First-principles data

## NbSe₂, sheet, biaxial strain ε∥ = +0.75%
PBE results
mean nearest-neighbour distance: 2.621 Å
thickness between the outermost atoms: 3.339 Å
distance from niobium to the closest atom in its first coordination shell: 2.621 Å
largest Nb–ligand distance in the first coordination shell: 2.621 Å

## W₂Ta₄HfC₇ (R3m), biaxially strained by +0.75% in the (0001) plane
PET-OMat-S (machine-learned potential) results
strain-induced change in total energy: 2.109 meV/atom
average in-plane normal stress (+ tensile, − compressive): 4.024 GPa

## NiRuSi₄ (C2/m)
LDA results
formation energy from the elements: -0.45 eV per atom

## AgNaCl₂ (P4/mmm), biaxially strained by +2.4% in the (110) plane
PBEsol results
a: 3.904 Å
c: 5.619 Å
density: 3.915 g/cc
mean nearest-neighbour distance: 2.702 Å
distance from sodium to the closest atom in its first coordination shell: 2.702 Å
largest Na–ligand distance in the first coordination shell: 2.818 Å

## 3C-AlN, under biaxial strain of +2.25% in the (111) plane, other dimensions fixed
PBEsol results
low-frequency dielectric constant: 9.0
measured: AlN (F-43m): static permittivity = 8.07 (film, from the ellipsometric dielectric function)

## ReTiSi (P-62m), +2% [0001] uniaxial strain
LDA results
mean density of states in a window of roughly ±0.2 eV centred on EF: 0.265 states/eV per atom

## CdZn₂Te₃ (Cmc2₁)
PBEsol+D3(BJ) results
average electron effective mass: 0.07 m_e

## MnPS3 (C2/m), -1.6% biaxial strain in the (001) plane
rev-vdW-DF2 results
theoretical band gap: 0.86 eV
measured: unstrained MnPS3 (C2/m): band gap = 3.0 eV

## BaSrTi2O6 (P4/mmm), on the lattice of BaSrHf2O6
r2SCAN results
remark: doubtful
directionally averaged hole effective mass (harmonic mean): 1.321 m_e

## zinc-blende CdTe (F-43m), +3% biaxial strain in the (111) plane
PBEsol results
mean atomic volume: 35.1 Å³ per atom
measured: unstrained CdTe (F-43m): volume = 34.01 Å³/atom (diffraction)

## PtTiS₄ (P2/m)
PBE results
directionally averaged hole effective mass (harmonic mean): 0.511 m_e

## Zn₇S₄Se₃ (R3m)
HSE06 results
theoretical minimum direct band gap: 2.609 eV